| compound | symmetry | case | experiment | functional | remark | result |
|---|---|---|---|---|---|---|
| BiKO<sub>3</sub> | R-3c | - | - | PBEsol+D3 | - | V/N 15.1 Å3/atom |
| SnSiO4 | Cmmm | neutral Sn vacancy, under -1.5% of biaxial strain in the (010) plane ({110} on the underlying tetragonal axes), 24-atom cell, from the pure elements | - | r²SCAN | doubtful: it includes the strain energy of another functional's geometry | formation energy 10.33 eV |
| HfTiGe2Si2 | F222 | (110) surface, 8.6 Å film | - | GGA-PBEsol | - | average DOS within approximately ±0.2 eV of the Fermi level 0.531 states/eV per atom |
| (1 0 0)-oriented Hg<sub>4</sub>MgTe<sub>5</sub> surface | I-4m2 | 4.6 Å thin film | - | GGA-PBE | doubtful: it includes the strain energy of another functional's geometry | surface energy σ 0.16 J/m2 |
| AlGa<sub>3</sub>N<sub>2</sub>As<sub>2</sub> | Cmm2 | neutral Al vacancy defect, 32-atom simulation cell | - | RPBE | - | average DOS within approximately ±0.4 eV of the Fermi level 0.207 states/eV per atom |
| Al<sub>3</sub>As<sub>2</sub>P | Cmc2<sub>1</sub> | - | - | GGA-PBE | - | V/N 22.6 Å3/atom |
| BaSrF4 | R-3m | (11-20) surface, 6.4 Å film | - | GGA-PBEsol | - | ionization potential (IP) 6.21 eV |
| (0 0 1)-oriented Pt surface | - | 3.9 Å thin film | Pt (Fm-3m): work function 5.64 eV (polycrystal, photoelectric effect) | r²SCAN | - | electron work function 5.82 eV |
| Ag | - | - | - | PBE+D3 | - | average DOS within approximately ±0.2 eV of the Fermi level 0.262 states/eV per atom; average Fermi velocity 14.26 10⁵ m/s |
| CdI2-type HfSe<sub>2</sub> | - | - | band gap 1.1 eV | r2SCAN+rVV10 | - | computed largest gap near E<sub>F</sub> 0.815 eV; computed occupied-unoccupied gap 0.815 eV |
| GaInSe<sub>2</sub> | R3m | 2D form, 2L | - | GGA-PBEsol | doubtful | conduction band minimum below the vacuum level 4.77 eV |
| chalcopyrite CdSiAs<sub>2</sub> | - | - | - | LDA | - | bulk modulus K 71 GPa |
| TiN | - | substitutional O impurity at the N site, 1/16 substitution | - | GGA-PBEsol | - | average DOS within approximately ±0.4 eV of the Fermi level 0.398 states/eV per atom |
| SrBa<sub>3</sub>Si<sub>8</sub> | R32 | - | - | r2SCAN+rVV10 | - | shear modulus (VRH average) 39.33 GPa; E<sub>VRH</sub> 96.89 GPa; highest Γ-point phonon frequency of the simulation cell 381.5 cm-1; mixing energy relative to BaSi<sub>2</sub> and SrSi<sub>2</sub> in the P4332 structure 1.256 meV atom⁻¹; Poisson's ratio (Voigt–Reuss–Hill average) 0.232; polycrystalline longitudinal elastic wave velocity v<sub>l</sub> 5.267 km s⁻¹ |
| (0 1 0)-oriented TiAg<sub>2</sub>BaSe<sub>4</sub> surface | I222 | 3.7 Å thin film | - | GGA-PBEsol | - | computed direct band gap 1.699 eV |
| GaInNAs | R3m | - | - | GGA-PBE | - | average DOS within approximately ±0.2 eV of the Fermi level 0.108 states/eV per atom |